Al3Ga2P3Se3 (space group Pmm2)
functional: DFT-HSE06
formation energy: -0.75 eV/atom

GaZnMg$_6$ (space group I4/mmm)
functional: DFT-HSE06
remark: doubtful: it includes the strain energy of another functional's geometry
formation energy: -0.03 eV/atom

P-AlTi$_3$C
functional: DFT (LDA)
formation energy: -0.64 eV/atom

As2Se3 (space group P-3m1)
functional: MACE-MPA-0+D3(BJ) (machine-learned potential)
formation energy: -0.15 eV/atom
measured: As2Se3 (P21/c): formation enthalpy = -85.9 kJ/mol (at 298 K, by fluorine combustion calorimetry)

ordered Cs$_{0.25}$Rb$_{0.25}$K$_{0.5}$Br (space group P2/m)
functional: DFT-PBEsol
formation energy: -1.86 eV/atom

ordered WSi$_{0.5}$Ge$_{0.5}$ (space group Pmmm)
functional: BEEF-vdW
formation energy: 0.39 eV/atom

LiNaSeO$_4$ (space group I$\bar{4}$)
functional: PBEsol+D3
formation energy: -1.45 eV/atom

ordered InP$_{0.5}$As$_{0.25}$Sb$_{0.25}$ (space group P$\bar{4}$2m)
functional: DFT-r2SCAN
formation energy: -0.31 eV/atom

CaAg3Si (space group I4mm)
functional: DFT (LDA)
formation energy: -0.22 eV/atom

SnAgPt$_2$ (space group Fm$\bar{3}$m)
functional: rev-vdW-DF2
formation energy: -0.10 eV/atom

Hf$_2$MgCaO$_6$ (space group Imm2)
functional: DFT-PBEsol
formation energy: -3.24 eV/atom

PtHfS$_2$Se$_2$ (space group Cm)
functional: vdW-DF-cx
remark: doubtful: it includes the strain energy of another functional's geometry
formation energy: -1.00 eV/atom

Zn$_4$PbS$_4$Te (space group R3m)
functional: MACE-MPA-0 (machine-learned potential)
formation energy: -0.59 eV/atom

ordered Hg$_{0.25}$Zn$_{0.75}$Se$_{0.25}$Te$_{0.75}$ (space group Pmm2)
functional: WC
remark: doubtful: it includes the strain energy of another functional's geometry
formation energy: -0.36 eV/atom

FeCa$_4$ (space group Pm$\bar{3}$m)
functional: PET-OMat-S (machine-learned potential)
formation energy: 0.30 eV/atom

B5N3PAs (space group Imm2)
functional: DFT-r2SCAN
formation energy: -0.37 eV/atom

ordered ZnS$_{0.25}$Se$_{0.5}$Te$_{0.25}$ (space group R3m)
functional: optB88-vdW
remark: doubtful: it includes the strain energy of another functional's geometry
formation energy: -0.42 eV/atom

vacancy-ordered double perovskite cesium hexachlorohafnate
functional: DFT-r2SCAN
formation energy: -2.34 eV/atom

CuAu$_4$ (space group I4/mmm)
functional: r2SCAN+D4+SOC
formation energy: -0.03 eV/atom

SrSnF6 (space group P312)
functional: DFT (LDA)
remark: doubtful: it includes the strain energy of another functional's geometry
formation energy: -3.27 eV/atom

Ga$_7$NAs$_6$ (space group I$\bar{4}$m2)
functional: r2SCAN+SOC
remark: doubtful: it includes the strain energy of another functional's geometry
formation energy: -0.35 eV/atom

CsK2Rb2F5 (space group C2/m)
functional: DFT (LDA)
remark: doubtful: it includes the strain energy of another functional's geometry
formation energy: -2.87 eV/atom

BaPtF6 (space group R-3m)
functional: DFT-HSE06
remark: doubtful: it includes the strain energy of another functional's geometry
formation energy: -2.55 eV/atom

Pb$_2$RaBaF$_8$ (space group P4/mmm)
functional: SCAN
remark: doubtful: it includes the strain energy of another functional's geometry
formation energy: -3.35 eV/atom

Ag3BiSe4 (space group C2/m)
functional: DFT-PBEsol
formation energy: -0.13 eV/atom

ordered In$_{0.4}$Ga$_{0.6}$Sb (space group Imm2)
functional: DFT-PBEsol
formation energy: -0.09 eV/atom

CeSH (space group P6$_3$/mmc)
functional: DFT (LDA)
formation energy: -1.59 eV/atom

NiZnNbTa (space group P4mm)
functional: OFR2
formation energy: -0.12 eV/atom

BiInCs$_2$IBr$_5$ (space group P1)
functional: MS-B86bl
remark: doubtful: it includes the strain energy of another functional's geometry
formation energy: -1.13 eV/atom

ordered Cd$_{0.25}$Zn$_{0.75}$WSe$_4$ (space group P2)
functional: mBEEF
remark: doubtful: it includes the strain energy of another functional's geometry
formation energy: -0.09 eV/atom

Sn$_2$Cr (space group P6$_2$22)
functional: SevenNet-l3i5 (machine-learned potential)
remark: not the ground state
formation energy: 0.34 eV/atom

CaNiSn (space group P4/nmm)
functional: DFT-PBEsol
formation energy: -0.51 eV/atom